{"compound": "Mo2Se3Te", "space_group": "P3m1", "system": "Sb atom occupying a Mo lattice site (next to 3 Se and 3 Te), sublattice concentration 1/8", "method": "PBE+D3(BJ)", "unit-cell parameter a [Å]": 3.365, "lattice constant c [Å]": 13.14, "⟨dNN⟩ (dopant site, 6-fold coordination) [Å]": 2.855, "relative change in mean atomic volume [%]": 3.275}
{"compound": "rock-salt sodium chloride", "method": "r2SCAN meta-GGA", "unit-cell parameter a [Å]": 5.596, "D_calc [g/cc]": 2.215, "average nearest-neighbor distance [Å]": 2.798, "mean interatomic distance between sodium and its 6 nearest neighbouring atoms [Å]": 2.798, "observed": "a = 5.628 Å (rock salt, native rock salt, trace KCl), density = 2.17 g/cm³ (rock salt)"}
{"compound": "WMoP3As", "space_group": "Cm", "method": "DFT (PBEsol)", "unit-cell parameter a [Å]": 11.29, "unit cell dimension b [Å]": 3.164, "lattice constant c [Å]": 5.038}
{"compound": "Al4GeO8", "space_group": "C2/m", "method": "DFT (PBE)", "unit-cell parameter a [Å]": 11.84, "unit cell dimension b [Å]": 2.946, "lattice constant c [Å]": 9.234, "D_calc [g/cc]": 3.859, "average nearest-neighbor distance [Å]": 1.813, "angle between the a and c axes of the conventional cell [deg]": 124.5, "observed": "Al4GeO8 (phase not stated): density = 3.63 g/cm³"}
{"compound": "Si5GeSn4", "space_group": "R3m", "method": "DFT (PBEsol)", "unit-cell parameter a [Å]": 4.179, "lattice constant c [Å]": 51.11}
{"compound": "NaLiCo2O4", "space_group": "C2/m", "method": "DFT (PBE)", "unit-cell parameter a [Å]": 10.05, "unit cell dimension b [Å]": 2.890, "lattice constant c [Å]": 5.019, "D_calc [g/cc]": 4.891, "average nearest-neighbor distance [Å]": 1.999, "angle between the a and c axes of the conventional cell [deg]": 99.40}
{"compound": "TaNbCN", "space_group": "P3m1", "system": "Se substituting for C, 1 in 9", "method": "DFT (PBEsol)", "unit-cell parameter a [Å]": 3.037, "lattice constant c [Å]": 5.531, "⟨dNN⟩ (dopant site, 6-fold coordination) [Å]": 2.410, "relative change in mean atomic volume [%]": 3.383}
{"compound": "SnSi2CGe2", "space_group": "P3m1", "system": "As atom occupying a Ge lattice site (3-fold site), ε_biaxial = -2%, strain plane (0001) in the ordered-cell basis, doping level 1/8", "method": "DFT (PBEsol)", "unit-cell parameter a [Å]": 3.716, "lattice constant c [Å]": 9.423, "⟨dNN⟩ (dopant site, 3-fold coordination) [Å]": 2.368, "relative change in mean atomic volume [%]": 0.194}
{"compound": "TiPtSe3Te", "system": "As atom occupying a Te lattice site in a sheet, sublattice concentration 1/6", "method": "DFT (PBEsol)", "unit-cell parameter a [Å]": 3.558, "unit cell dimension b [Å]": 6.049, "z_max − z_min of the atomic positions [Å]": 3.503, "⟨dNN⟩ (dopant site, 3-fold coordination) [Å]": 2.630, "relative change in area per atom [%]": -1.226}
{"compound": "B1 hafnium carbide", "system": "B atom occupying a C lattice site, sublattice concentration 1/16", "method": "DFT (PBE)", "unit-cell parameter a [Å]": 4.657, "⟨dNN⟩ (dopant site, 6-fold coordination) [Å]": 2.362, "relative change in mean atomic volume [%]": 0.641}
{"compound": "Pt2S2SeTe", "space_group": "Pm", "method": "PBE+D3(BJ)", "unit-cell parameter a [Å]": 4.750, "unit cell dimension b [Å]": 3.756, "lattice constant c [Å]": 6.507, "angle between the a and c axes of the conventional cell [deg]": 90.11}
{"compound": "Pb2TeS", "space_group": "P4/mmm", "system": "Bi atom occupying a Te lattice site, sublattice concentration 1/8", "method": "DFT (PBEsol)", "unit-cell parameter a [Å]": 4.387, "lattice constant c [Å]": 6.200, "⟨dNN⟩ (dopant site, 6-fold coordination) [Å]": 3.099, "relative change in mean atomic volume [%]": -0.265}
{"compound": "Ba3Sr3Pb2S2", "space_group": "P-4m2", "method": "DFT (PBE)", "unit-cell parameter a [Å]": 5.909, "lattice constant c [Å]": 11.76, "D_calc [g/cc]": 4.663, "average nearest-neighbor distance [Å]": 3.165, "mean interatomic distance between sulfur and its 6 nearest neighbouring atoms [Å]": 2.950}
{"compound": "zinc telluride", "space_group": "I-4m2", "system": "ε_biaxial = -1%, strain plane (001)", "method": "DFT (PBE)", "unit-cell parameter a [Å]": 4.326, "lattice constant c [Å]": 6.245}
{"compound": "WMoS4", "space_group": "P-6m2", "system": "Fe atom occupying a Mo lattice site, sublattice concentration 1/4", "method": "PBE+D3(BJ)", "unit-cell parameter a [Å]": 3.150, "lattice constant c [Å]": 12.05, "⟨dNN⟩ (dopant site, 6-fold coordination) [Å]": 2.325, "relative change in mean atomic volume [%]": -0.524}
{"compound": "RuCuAl4", "space_group": "I422", "method": "DFT (PBEsol)", "unit-cell parameter a [Å]": 5.943, "lattice constant c [Å]": 5.117}
{"compound": "beta′-AgZn", "space_group": "Pm-3m", "method": "DFT (PBEsol)", "unit-cell parameter a [Å]": 3.118, "D_calc [g/cc]": 9.489, "average nearest-neighbor distance [Å]": 2.700, "mean interatomic distance between silver and its 8 nearest neighbouring atoms [Å]": 2.700, "observed": "a = 3.16 Å (β', CsCl type, 298 K)"}
{"compound": "CaNi2Si", "space_group": "P63/mmc", "system": "Cu substituting for Ni, 1 in 16", "method": "DFT (PBEsol)", "unit-cell parameter a [Å]": 3.960, "lattice constant c [Å]": 9.721, "⟨dNN⟩ (dopant site, 6-fold coordination) [Å]": 2.397, "relative change in mean atomic volume [%]": 0.385}
{"compound": "Si3C2Ge", "space_group": "I-4m2", "method": "DFT (PBE)", "unit-cell parameter a [Å]": 3.282, "lattice constant c [Å]": 14.91, "D_calc [g/cc]": 3.741, "average nearest-neighbor distance [Å]": 2.002, "shortest interatomic distance d_min [Å]": 1.934}
{"compound": "GeSb2SeTe3", "system": "2D slab", "method": "DFT (PBE)", "unit-cell parameter a [Å]": 4.200, "z_max − z_min of the atomic positions [Å]": 10.87}
{"compound": "CdZn3S2Se2", "space_group": "P3m1", "system": "Al atom occupying a Zn lattice site (next to 4 S), 8.33% Al doping", "method": "DFT (PBE)", "unit-cell parameter a [Å]": 4.044, "lattice constant c [Å]": 13.36, "⟨dNN⟩ (dopant site, 4-fold coordination) [Å]": 2.350, "relative change in mean atomic volume [%]": 1.569}
{"compound": "Mg3ZnS4", "space_group": "P-6m2", "method": "DFT (PBEsol)", "unit-cell parameter a [Å]": 4.220, "lattice constant c [Å]": 10.57, "D_calc [g/cc]": 2.715, "average nearest-neighbor distance [Å]": 2.436, "shortest interatomic distance d_min [Å]": 2.436}
{"compound": "cesium strontium chloride", "space_group": "Cmcm", "method": "DFT (PBE)", "unit-cell parameter a [Å]": 4.392, "unit cell dimension b [Å]": 14.89, "lattice constant c [Å]": 10.90, "D_calc [g/cc]": 3.046, "average nearest-neighbor distance [Å]": 3.024, "mean interatomic distance between cesium and its 8 nearest neighbouring atoms [Å]": 3.620}
{"compound": "In2Ga4PSb5", "space_group": "Pm", "system": "Hg atom occupying an In lattice site (next to 4 Sb), sublattice concentration 1/4", "method": "DFT (PBE)", "unit-cell parameter a [Å]": 7.626, "unit cell dimension b [Å]": 4.367, "lattice constant c [Å]": 10.91, "⟨dNN⟩ (dopant site, 4-fold coordination) [Å]": 2.776, "relative change in mean atomic volume [%]": -0.616}
{"compound": "tungsten digermanide", "space_group": "I4/mmm", "method": "DFT (PBEsol)", "unit-cell parameter a [Å]": 3.306, "lattice constant c [Å]": 8.197, "observed": "a = 3.32, c = 8.192 Å (β, C11b MoSi2-type, high-pressure synthesised phase)"}
{"compound": "Ge3Si11", "space_group": "R3m", "method": "DFT (PBEsol)", "unit-cell parameter a [Å]": 3.878, "lattice constant c [Å]": 66.42}
{"compound": "δ′-dititanium nitride", "system": "Cl atom occupying a N lattice site, sublattice concentration 1/10", "method": "DFT (PBEsol)", "unit-cell parameter a [Å]": 4.160, "lattice constant c [Å]": 8.814, "⟨dNN⟩ (dopant site, 6-fold coordination) [Å]": 2.237, "relative change in mean atomic volume [%]": 3.044}
{"compound": "Na2MnZnSb2", "space_group": "P-4m2", "method": "DFT (PBE)", "unit-cell parameter a [Å]": 4.418, "lattice constant c [Å]": 7.533}
{"compound": "CoAl7", "space_group": "C2/m", "method": "DFT (PBEsol)", "unit-cell parameter a [Å]": 17.74, "unit cell dimension b [Å]": 2.837, "lattice constant c [Å]": 4.733, "D_calc [g/cc]": 3.470, "average nearest-neighbor distance [Å]": 2.633, "angle between the a and c axes of the conventional cell [deg]": 95.26}
{"compound": "WMoSe3Te", "space_group": "P3m1", "method": "r2SCAN+rVV10", "unit-cell parameter a [Å]": 3.366, "lattice constant c [Å]": 13.39}
{"compound": "α-zirconium", "space_group": "P6_3/mmc", "method": "DFT (PBE)", "unit-cell parameter a [Å]": 3.233, "lattice constant c [Å]": 5.171, "D_calc [g/cc]": 6.473, "average nearest-neighbor distance [Å]": 3.189, "mean interatomic distance between zirconium and its 12 nearest neighbouring atoms [Å]": 3.211, "observed": "a = 3.231, c = 5.146 Å (α, hexagonal), density = 6500 kg/m³ (343 K)"}
{"compound": "Sb2Se3", "space_group": "Pnma", "method": "PBE+D3(BJ)", "unit-cell parameter a [Å]": 11.68, "unit cell dimension b [Å]": 3.989, "lattice constant c [Å]": 11.31, "observed": "a = 11.788, b = 3.979, c = 11.635 Å (300 K, powder XRD, on the paper's own axes)"}